DFT results

| formula | symmetry | experiment | method | shear modulus [GPa] | Young's modulus [GPa] |
|---|---|---|---|---|---|
| CsBeVO4 | F-43m, cubic | - | DFT-r2SCAN | 47 | 122 |
| CsRb5BaBi4Zr4O18 | P2/m, monoclinic | - | DFT-r2SCAN | 33 | 83 |
| CoVO3 | P-1, triclinic | - | r2SCAN+U | 76 | 200 |
| Ti2Ir3Al | C2/m, monoclinic | - | DFT-r2SCAN | 109 | 285 |
| Ag2BiNbO6 | R3, rhombohedral | - | DFT-r2SCAN | 16 | 45 |
| rock-salt cadmium sulfide | Fm-3m, cubic | CdS (P63mc): shear modulus = 15 GPa; CdS (hexagonal, P63mc): Young's modulus = 42 GPa (polycrystal, 293 K) | DFT-r2SCAN | 39 | 100 |
| Ge31NbTe8Se24 | R3m, rhombohedral | - | r2SCAN+rVV10 | 24 | 59 |
| RbLa4InTe4 | P2/m | - | r2SCAN+rVV10 | 21 | 53 |
| W2Mn4Si5 | Ibam | - | DFT-r2SCAN | 99 | 251 |
| WCoB | Pnma, orthorhombic | - | DFT-r2SCAN | 215 | 537 |
| LiFeGeO4 | Pnma, orthorhombic | - | r2SCAN+U | 69 | 173 |
| Na12V4O15(O2) | P1 | - | DFT-r2SCAN | 16 | 44 |
| Ni3AuN | Cmcm, orthorhombic | - | DFT-r2SCAN | 59 | 160 |
| La4GeN2 | Cmcm, orthorhombic | - | DFT-r2SCAN | 36 | 94 |
| brucite magnesium hydroxide | - | shear modulus = 33.4 GPa (Brillouin elastic constants) | DFT-r2SCAN | 42 | 99 |
| Pt3Cu2B | Cmcm, orthorhombic | - | r2SCAN+D4 | 58 | 160 |